CaGe3S4 in No. 6, (010) plane strained biaxially by +2.4% by r²SCAN+rVV10 (remark: doubtful: this method may have relaxed the cell to another structure than the given one; without LO-TO splitting) => highest phonon wavenumber at q = 0 (without LO–TO splitting) 335 cm-1
Rh3Si in I4/mcm by DFT-LDA => density of states N(E) averaged over approximately EF ± 0.2 eV 0.826 states/eV per atom
Li3AgSr4As4 in I-42m by SOGGA => E_form -0.93 eV atom⁻¹
Zn2CdRbCsO4 in No. 8 by DFT-LDA => V/N 16.1 Å^3/atom
Cd2Be2S3Se in No. 156 by WC => computed E_gap 1.01 eV
Pt3Sn in P63/mmc by GGA-PBEsol => V/N 16.1 Å^3/atom; vs observed: Pt3Sn (Pm-3m): volume = 16.00 Å³/atom (diffraction)
Sn2Pd in No. 225, uniaxially strained by +1.5% along [001] by r2SCAN meta-GGA => density of states N(E) averaged over approximately EF ± 0.2 eV 0.360 states/eV per atom, ⟨vF⟩ 10.14 10⁵ m/s, ΔE vs. the undeformed cell 0.871 meV per atom, uniaxial stress (tension positive) 0.857 GPa
NiCoSrBaO6 in No. 216 by r2SCAN meta-GGA (remark: doubtful) => elastic tensor component C11 81.31 GPa, elastic tensor component C12 188.6 GPa, elastic tensor component C44 106.8 GPa
L10 platinum manganese by optB88-vdW => magnetization M 0.00 μB per atom
GaAl4N5 in I4/m by HSE06 hybrid DFT => computed E_gap 4.81 eV
ordered HgS0.25Te0.75 in No. 25 by Stillinger-Weber (force field) (remark: without LO-TO splitting) => highest phonon wavenumber at q = 0 (without LO–TO splitting) 327 cm-1
Sr4Cl3FAt4 in No. 121 by PET-MAD-S 1.6+D3(BJ) (machine-learned potential) => elastic tensor component C44 14.42 GPa, Voigt-Reuss-Hill Poisson ratio ν_VRH 0.323